Q: What does HSE06@PBE give for calcium zirconate (space group Pnma)?
A: The theoretical band gap is 6.09 eV.

Task: estimate the hybrid DFT (HSE06) result for lithium selenide (space group Fm-3m) (at 4 GPa).
Answer: theoretical band gap 3.72 eV

Task: estimate the PBE0 result for BaCaTi2O6 (space group P4/mmm) (P4/mmm order with 67% unlike pairs).
Answer: theoretical band gap 3.95 eV

Task: estimate the DFT (PBEsol) result for HfVTi2O8 (space group Cmm2) (+1% biaxial strain in the (100) plane, other dimensions held).
Answer: theoretical band gap 0.00 eV

Q: What does GW (G₀W₀@PBE) give for MgZnO2 (space group P3m1)?
A: The theoretical band gap is 3.09 eV.
Experiment gives Mg0.5Zn0.5O (alloy) a band gap of 4.5 eV (film, metastable solid solution).

Task: estimate the HSE06@PBE result for scheelite yttrium niobate (at 5 GPa).
Answer: theoretical band gap 5.86 eV
Experiment gives YNbO4 (C2/c) at ambient pressure a band gap of 4.4 eV (transmittance).

Q: What does DFT (PBE) give for CuNi4GaSe8 (space group F-43m) (+1.5% biaxial strain in the (110) plane)?
A: The theoretical band gap is 0.00 eV.

Task: estimate the HSE06@PBE result for lithium niobate (space group C2/m).
Answer: theoretical band gap 5.51 eV
Experimentally, LiNbO3 (R3c) has an optical gap of 3.7 eV (298 K).

Task: estimate the DFT (PBEsol) result for MoTiN2 (space group R-3m).
Answer: theoretical band gap 0.00 eV

Q: What does revPBE give for SrPbTi2O6 (space group Fm-3m)?
A: The theoretical band gap is 1.96 eV.
Experiment gives Pb0.5Sr0.5TiO3 (alloy) an optical gap of 3.55 eV (film).

Q: What does hybrid DFT (HSE06) give for YScAlN3 (space group Cm) (+3% uniaxial strain along [010])?
A: The theoretical band gap is 1.40 eV.

Q: What does HSE06@PBE give for BaCaZr2O6 (space group Amm2)?
A: The theoretical band gap is 5.24 eV.

Q: What does HSE06@PBE give for tantalum dioxyfluoride (space group P42/mmc)?
A: The theoretical band gap is 3.88 eV.
Experiment gives TaO2F (perovskite-type with empty A site, Pm-3m) a band gap of 4.1 eV (powder, diffuse reflectance).

Task: estimate the HSE06@PBE result for a nanosheet of HfZrS4.
Answer: theoretical band gap 2.08 eV

Q: What does RPBE give for AlGaSb2 (space group P3m1) (remark: doubtful: the gap is so narrow that the bands may be crossed or inverted)?
A: The theoretical band gap is 0.05 eV.

Q: What does rSCAN give for Ga4AlP2As3 (space group R3m) (-0.75% biaxial strain in the (0001) plane)?
A: The theoretical band gap is 1.41 eV.

Q: What does GW (G₀W₀@PBE) give for Al3As2Sb (space group P3m1)?
A: The theoretical band gap is 1.37 eV.

Q: What does PW91 give for Ba2AlPSe6 (space group P4/mmm)?
A: The theoretical band gap is 0.00 eV.

Task: estimate the DFT (PBE) result for GdScFe4 (space group F-43m) (remark: not the ground state).
Answer: theoretical band gap 0.00 eV

Q: What does HSE06@PBE give for scrutinyite-type tin dioxide?
A: The theoretical band gap is 3.03 eV.
Experiment gives SnO2 (Pbcn) a band gap of 3.74 eV (film, optical transmission).

Q: What does DFT (LDA) give for In2GaNAs2 (space group Imm2) (+0.8% biaxial strain in the (010) plane)?
A: The theoretical band gap is 0.00 eV.

Q: What does hybrid DFT (HSE06) give for Zr2S3Se (space group P3m1)?
A: The theoretical band gap is 1.16 eV.

Q: What does HSE06@PBE give for SnSSe (space group P63mc)?
A: The theoretical band gap is 1.41 eV.
In experiments on SnSSe (alloy, P-3m1), the band gap is 1.59 eV (nanostructure, diffuse reflectance).

Task: estimate the hybrid DFT (HSE06) result for Pb2TiSnO6 (space group Pmm2).
Answer: theoretical band gap 3.46 eV

Q: What does DFT (LDA) give for ScPd3 (space group Pm-3m) (on the lattice of LaPd3)?
A: The theoretical band gap is 0.00 eV.

Q: What does MS2 give for PbCdSSe (space group P-6m2)?
A: The theoretical band gap is 0.00 eV.

Q: What does HSE06@PBE give for rock-salt cesium fluoride (at 3 GPa)?
A: The theoretical band gap is 7.55 eV.
Measurements on CsF (rocksalt, Fm-3m) at ambient pressure find a band gap of 9.9 eV.

Task: estimate the DFT (PBE) result for SrGe6N8 (space group Imm2).
Answer: theoretical band gap 2.98 eV

Task: estimate the hybrid DFT (HSE06) result for SnSi4Ge5 (space group I-4m2) (+3% biaxial strain in the (001) plane, other dimensions held).
Answer: theoretical band gap 0.72 eV

Q: What does GLLB-SC give for In3AlP3As (space group P3m1) (+0.75% uniaxial strain along [0001])?
A: The theoretical band gap is 1.25 eV.

Task: estimate the DFT (PBE) result for copper(II) sulfide (space group P42/mmc) (-0.5% uniaxial strain along [110]).
Answer: theoretical band gap 0.00 eV

Task: estimate the DFT (PBE) result for SnSi7 (space group P-4m2).
Answer: theoretical band gap 0.30 eV